Calculated properties

K2Ca2(SO4)3 (space group P212121) | r²SCAN | cell volume per atom: 14 Å³/atom
BPH (space group R3m, no. 160) | HSE06 | computed Eg (direct): 4.11 eV
Sc2NiAl8 intermetallic (space group P4/mmm, no. 123) | r²SCAN | shear modulus G: 78 GPa | modulus of elasticity: 186 GPa
WNbZrHf2C5 (space group R3m, no. 160), Cu in dilute solid solution | r²SCAN | dilute heat of solution of Cu: 2.79 eV | heat of solution of copper at its solubility limit: 2.79 eV | volume change per Cu solute atom: 10.2 Å^3 | enthalpy of solution at saturation relative to that from the pure element: 0.00 eV
rubidium silver terbium chloride (Rb2AgTbCl6) (space group R-3, no. 148), spin polarization neglected | r2SCAN+rVV10 | cell volume per atom: 29 Å³/atom
potassium nickel oxide (K2Ni2O3) (space group I213, no. 199) | r2SCAN+U | crystal density: 2.98 g/cm³ | ΔE vs. competing phases: 159 meV atom⁻¹
silver zinc gallium telluride (AgZn2GaTe4) (space group I-42m, no. 121) | r2SCAN+rVV10 | cell volume per atom: 29 Å³/atom
ErPdSb (space group F-43m) | HSE06 (remark: 4f levels left out) | computed Eg (direct): 1.28 eV | computed band gap with SOC: 0.36 eV; vs experimental value: band gap 0.28 eV (polycrystal, Arrhenius slope of high-temperature resistivity)
CoRb2Te3O12 (space group P4332, no. 212) | r2SCAN+U | bulk modulus B: 123 GPa
BaGeC (space group Cmcm) | r²SCAN | shear modulus G: 34 GPa | modulus of elasticity: 84 GPa
Al9Si8Te8 (space group R-3m, no. 166) | r²SCAN | cell volume per atom: 28 Å³/atom
IrSc4BiSb4I30 (space group P1, no. 1), magnesium substitutional on scandium | the study of a defect (r2SCAN+rVV10, along one configuration coordinate) | defect emission linewidth (FWHM) at T = 300 K: 0.28 eV | Huang-Rhys factor of the defect: 13.2